DFT results

compound & symmetry & case & functional & remark & result & experiment \\
\hline
rock-salt lutetium monosulfide & - & - & PBEsol+D3(BJ) & - & computed VBM–CBM gap 0.00 eV & - \\
CsSnP & P4/nmm & - & RPBE & doubtful: it includes the strain energy of another functional's geometry & formation energy -0.19 eV/atom & - \\
rutile MgF2 & P42/mnm & +2% uniaxial strain along [001] & PBE+D3(BJ) & - & hole effective mass (harmonic mean over directions) 3.043 mₑ; elastic strain energy 1.930 meV per atom; applied uniaxial stress (σ > 0 for tension) 3.133 GPa & - \\
CsCl-type TiFe & - & - & DFT-r2SCAN & - & cell volume per atom 12.7 Å3/atom & volume = 13.18 Å³/atom (diffraction) \\
AlB2-type hafnium diboride & - & - & DFT-PBEsol & - & a-axis lattice constant 3.128 angstrom; length of lattice vector c 3.455 angstrom; ρ 11.35 g/cm3; ⟨d_NN⟩ 2.037 angstrom; minimum first-shell coordination distance d_min of B 1.806 angstrom; longest B–neighbour distance in the first coordination sphere 1.806 angstrom & a = 3.141, c = 3.47 Å (ZrB2 type, hexagonal, X-ray diffraction), density = 11.2 g/cm³ (AlB2 type, X-ray density) \\
Ca2Sb & I4/mmm & - & PET-OMAD-S (machine-learned potential) & - & polycrystalline shear modulus in the Voigt-Reuss-Hill approximation 26.69 GPa; Young's modulus E in the Hill approximation 64.14 GPa; elastic constant C11 64.59 GPa; elastic constant C12 15.80 GPa; elastic constant C13 17.53 GPa; elastic constant C33 96.97 GPa & - \\
LaRu2Si2 & I4/mmm & - & DFT-r2SCAN & - & cell volume per atom 17.9 Å3/atom & - \\
LiNiBC & P4/nmm & - & DFT (LDA) & without LO-TO splitting & highest optical phonon frequency at Γ 1249 cm⁻¹ & - \\
rhombohedral LaAlO3 & R-3c & at 8 GPa & DFT-PBEsol & - & cell volume per atom 10.4 Å3/atom & LaAlO3 (R-3c) at ambient pressure: volume = 11.05 Å³/atom (diffraction) \\
cubic rubidium selenide & - & (001) biaxial strain, ε = +1.2% & DFT-PBEsol & doubtful & hole effective mass (harmonic mean over directions) 2.373 mₑ & - \\
NaAu2 & Fd-3m & - & revPBE+D3(BJ) & without LO-TO splitting & highest optical phonon frequency at Γ 223 cm⁻¹ & - \\
Nb2W2C3 & I4/mmm & - & DFT-r2SCAN & without LO-TO splitting & highest optical phonon frequency at Γ 703 cm⁻¹ & - \\